DFT results

Within mBEEF, BaSrPdMg (space group R3m) (remark: doubtful) is found to have a mean Fermi velocity of 3.178 10⁵ m/s.
Within DFT (PBEsol), Ti2GeN (space group R-3m) is found to have a resistivity at 300 K of 23 μΩ cm.
In the lab, Si3N4 (P63/m) at ambient pressure shows a highest zone-centre phonon of 1047 cm⁻¹ (Raman). β-Si3N4 (space group P63/m) (at 9 GPa) was studied in DFT (PBEsol) (remark: without LO-TO splitting), where its highest zone-center phonon frequency equals 1082 cm⁻¹.
BaSrGe (space group F-43m) was studied in HSE06 hybrid DFT (remark: doubtful), where its hole mass (harmonic mean over directions) equals 0.593 m_e.